DFT results

r2SCAN run on Ca₂IrPt₃Al₄ in P4̄m2, point defect Va_Al (q = 0) (site 1 of 3), 30-atom supercell finished: density of states within about 0.4 eV of the Fermi energy = 0.356 states/eV per atom
HSEsol run on NbPtAg₃Pd in Pm finished: density of states within about 0.4 eV of the Fermi energy = 0.480 states/eV per atom, mixing enthalpy with respect to Cmmm NbPtPd₄ and Cmmm NbPtAg₄ = -24.28 meV per atom
PBEsol run on delafossite ScCuO₂ in R3̄m, point defect Bi_Cu, 1/7 substitution (remark: doubtful: differences from other cells or methods may come from unequal k-meshes, smearings or other settings) finished: largest atomic spin magnetic moment = 0.197 μ_B
HSE06 run on Ti3NbCo8 in Cm, Ag substituting for Ti (next to 12 Co and 4 Ti), 1 in 9 finished: density of states within about 0.4 eV of the Fermi energy = 0.858 states/eV per atom
r2SCAN+D3(BJ)-ATM run on Sc₆Sb₅Se in C2/m, (010)-oriented surface, d_slab = 12.2 Å finished: density of states within about 0.2 eV of the Fermi energy = 0.389 states/eV per atom
LDA run on ordered BaTe₀.₇₅Se₀.₂₅ in Im3̄m finished: electron effective mass = 0.20 m0
HLE16 run on Li₂HfBr₆ in P3̄1m, point defect Fᵢ (q = 0), 27-atom supercell finished: total spin moment m_s of the cell = 1 μ_B, largest atomic spin magnetic moment = 0.537 μ_B
TPSSh run on Sr₂SnO₄ in P4₂/ncm, point defect Ru_Sn, 1/4 substitution (remark: doubtful) finished: computed max. energy gap near E_F = 1.250 eV [experiment: undoped Sr2SnO4 (Cmce): optical gap = 4.6 eV (roughly, at an unstated temperature, by optical absorption)]